First-principles data

AlBr3 (aluminum bromide) (P21/c) | r2SCAN+rVV10 | volume: 32.1 Å³/atom [experimental value: volume 33.86 Å³/atom (diffraction)]
CsCrF7 (R3) | the Bethe-Salpeter equation (on r2SCAN's bands) | BSE-calculated electron–hole binding energy of the lowest-lying spin-singlet exciton: 3.153 eV | first bright exciton energy above S_1: 2030 meV | total oscillator strength of the first bright excitonic transition: 0.16 per nm³ | f_osc (first bright exciton, optimal polarization): 0.5 per nm³ | singlet–triplet energy gap ΔE_ST: 171.9 meV